Calculated properties

Crystal  Space group  System  Functional  Result  experiment
tetragonal SbSr₂  I4/mmm, #139  -  DFT-r2SCAN  V/N 37.8 Å^3/atom  volume = 36.29 Å³/atom (diffraction)
tiemannite (mercury(II) selenide)  -  temperature: 300, doping: 20  a constant relaxation time in PBEsol with spin-orbit coupling  thermopower at 300 K for electron doping of 10²⁰ cm⁻³ within the constant scattering time approximation -35 μV/K; p-type Seebeck coefficient S (CRTA, p = 10²⁰ cm⁻³, T = 300 K) 113 μV/K  -